First-principles data

1. Heusler SnCo₂Ti: PBEsol average volume per atom 14 Å3/atom; vs experiment: volume = 13.96 Å³/atom (diffraction)
2. PbTiBa₂O₆ (space group #225): PBE average volume per atom 15 Å3/atom
3. Co₃Mo₃Ti₂ (space group #38): PET-OMat-S (machine-learned potential) average volume per atom 14 Å3/atom
4. MgCdSe2 (space group R3m), -0.5% biaxial strain in the (10-10) plane: RPBE average volume per atom 29 Å3/atom
5. Sr₂SCl₂ (space group #72): PBE+D3(BJ) average volume per atom 32 Å3/atom
6. NiFeB₂ (space group #13): MACE-MPA-0 (machine-learned potential) average volume per atom 8 Å3/atom
7. Sc₂Ge₃Te₆ (space group #160), under biaxial strain of +2% in the (0001) plane: rev-vdW-DF2 average volume per atom 29 Å3/atom
8. NbTa₄TiC₆ (space group #156), +1.6% uniaxial deformation along [0001]: PET-OMat-S (machine-learned potential) average volume per atom 11 Å3/atom